Computed values

Q: What does r2SCAN give for tetragonal Cd₄P₂Se in P4₂/nmc, tetragonal?
A: The density-of-states mass of the electrons is 0.05 mₑ, the electron mass in the lightest direction is 0.05 mₑ, the electron mass in the heaviest direction is 0.06 mₑ, the electrons' distance to the next band at their edge is 1.18 eV, the density-of-states mass of the holes is 0.64 mₑ and the hole mass in the lightest direction is 0.46 mₑ.

Q: What does r2SCAN give for ZnBe(SeCN)4 in P21 (remark: without LO-TO splitting)?
A: The highest zone-center phonon is 2213 cm-1.

Task: estimate the vdW-DF3-opt2 result for hexagonal InTe (indium monotelluride) in P6₃/mmc, hexagonal.
Answer: magnetic moment 0.0 μB/atom

Task: estimate the r2SCAN result for SrIn4 in C2/m.
Answer: magnetic moment 0.0 μB/atom

Q: What does r2SCAN give for aragonite-type neodymium orthoborate (remark: 4f levels left out)?
A: The calculated band gap is 5.2 eV.

Task: estimate the HSE06 result for monoclinic CsCuSeO₃ in P2₁/m, monoclinic.
Answer: calculated least direct gap 4.24 eV

Task: estimate the phonons alone in r2SCAN, at 300 K result for cubic RbReO₃ in Pm3̄m, cubic.
Answer: mean free path of electrons at 300 K in r2SCAN 14.3 nm

Q: What does PET-OMAD, Reuss's bound at 300 K (on a structure that the potential relaxed and DFT didn't) give for cubic Ni₃InN in Pm3̄m, cubic?
A: The Reuss bulk modulus at 300 K by a learned potential is 183 GPa.

Task: estimate the phonons alone in r2SCAN, at 300 K result for orthorhombic LaRhZn₂Al₂ in Cmmm, orthorhombic.
Answer: mean free path of electrons at 300 K in r2SCAN 6.5 nm

Task: estimate the PBE result for cubic ReC (rhenium monocarbide) in Pm3̄m, cubic.
Answer: formation energy 0.6 eV/atom

Q: What does the Bethe-Salpeter equation (on r2SCAN's bands, from HSE06's gap) give for tetragonal lanthanum niobate (gap: HSE06)?
A: The photon energy of the first bright exciton (counted from HSE06's gap) is 4.83 eV.

Q: What does r2SCAN+rVV10 give for rhombohedral SrPbSeS in R3m, rhombohedral?
A: The density is 5.94 g/cm³, the energy above competing phases is 45 meV/atom and the cohesive energy is 4.24 eV/atom.

Task: estimate the r2SCAN result for tetragonal NbGa₂Al in I4/mmm, tetragonal.
Answer: volume 16 Å³/atom

Q: What does r2SCAN, for one domain at 0 K give for rhombohedral Li₅H₄F in R3m, rhombohedral?
A: The size of the longitudinal piezoelectric coefficient d along c is 28.4 pC/N.

Task: estimate the LDA result for tetragonal LiAlI₄ (lithium tetraiodoaluminate) in P4̄2c, tetragonal.
Answer: formation energy -0.8 eV/atom

Q: What does r2SCAN give for NaAsF6 in R3?
A: The magnetic moment is 0.0 μB/atom.

Q: What does r2SCAN+rVV10, averaged at 300 K give for tetragonal NaTlS in P4/nmm, tetragonal?
A: The mean hole mass is 1.01 mₑ.

Task: estimate the HSE06 result for trigonal NaTa(BO₃)₂ in P3̄, trigonal (remark: without LO-TO splitting).
Answer: highest zone-center phonon 1249 cm-1

Q: What does at 0 K, the Pockels tensor give for monoclinic CsI₄ in P2₁/c, monoclinic?
A: The largest clamped Pockels coefficient r is 0.00 pm/V, the largest clamped n³r over the permittivity along the field is 0.00 pm/V and the clamped n³r in the best direction is 0.0 pm/V.

Task: estimate the r2SCAN result for hexagonal HfRuP in P6̄2m, hexagonal.
Answer: width of the hyperbolic range of photon energy 0.00 eV, chroma C* 2, lightness L* 77, redness a* -1, yellowness b* 2 and least plasma energy over polarisations 2.05 eV

Task: estimate the r2SCAN result for tetragonal Y₈Ge₅C₂ in I4̄, tetragonal.
Answer: formation energy -0.8 eV/atom

Task: estimate the HSE06+D3 result for Ba2BiInSe5 in Cmc21.
Answer: volume 29 Å³/atom
Experiment gives it a volume of 30.29 Å³/atom (293 K, diffraction).

Task: estimate the r2SCAN+rVV10 result for tetragonal Rb₂HgF₄ in I4/mmm, tetragonal.
Answer: magnetic moment 0.0 μB/atom

Q: What does r2SCAN give for orthorhombic AlZrF₇ in Cmme, orthorhombic?
A: The magnetic moment is 0.0 μB/atom.